Calculated properties

Y2SeO5 [Aem2, No. 39] by r²SCAN+D3(BJ) => lowest optical phonon at the zone centre (negative if imaginary) -88.28 cm⁻¹
ordered Cd0.125Hg0.125Zn0.75Te [P3m1, No. 156] by PET-MAD-S 1.6 (machine-learned potential) (remark: without LO-TO splitting) => top optical phonon 199 cm⁻¹
SrZn3Al4 [P4/mmm] by PBEsol => density of states within about 0.2 eV of the Fermi level 0.319 states/eV per atom, shear modulus (Hill average) 41.58 GPa, Young's modulus (Hill average) 103.6 GPa, elastic constant C11 116.4 GPa, elastic constant C12 38.07 GPa, elastic constant C13 45.30 GPa
TeO2 [C2, No. 5] by PET-OMAD-S+D3(BJ) (machine-learned potential) (remark: doubtful: it relaxed to a cell whose proportions differ from the given one's by over 8%) => volume 14.2 Å³ per atom [measured: TeO2 (P41212): volume 14.66 Å³/atom (diffraction)]
CsCaCO3F [P-6m2, No. 187] by SevenNet-l3i5 (machine-learned potential) => elastic constant C44 18.06 GPa, Poisson's ratio (Hill average) 0.327, longitudinal speed of sound in a polycrystal 4.602 km/s, transverse speed of sound in a polycrystal 2.335 km/s, elastic Debye temperature 304.8 K
B8 BeTe by PET-OMat-S (machine-learned potential) => energy relative to the zinc blende structure 518.2 meV/atom
Mg2NbPd3 [P4/mmm, No. 123], -1% isotropic strain within the (100) plane by MACE-MPA-0 (machine-learned potential) => lowest optical phonon at the zone centre (negative if imaginary) 76.04 cm⁻¹
ScRhZn2 [I4/mmm] by PBEsol => resistivity at 300 K 16.1 μΩ cm
K2AlF5 [P4/mmm] by LDA => theoretical band gap 6.66 eV
Ag2CaSnCl6 [R3, No. 146] by r²SCAN (remark: without LO-TO splitting) => top optical phonon 230 cm⁻¹
SrBeAsH [P3m1, No. 156] by MACE-MPA-0 (machine-learned potential) => bulk modulus 67 GPa
CaPd2Ag4 [I4/mmm] by AM05 (remark: doubtful: it includes the strain energy of another functional's geometry) => energy of formation -0.20 eV per atom
Ba3In2As4 [C2/c] by r²SCAN => density 5.318 g/cm³, mean distance to the nearest neighbour 2.863 Å, lattice constant a 14.40 Å, lattice constant b 11.19 Å, lattice constant c 7.294 Å, β of the conventional cell 90.10 °
CsRbOsO4 [I-4, No. 82] by r²SCAN (remark: without LO-TO splitting) => top optical phonon 895 cm⁻¹
HfSn2SiO8 [I-4m2] by HSE06 => theoretical band gap 4.20 eV
Sr2ScO3Cl [P4/nmm, No. 129], +3% uniaxial deformation along [110] by HSE06 => theoretical smallest direct gap 5.618 eV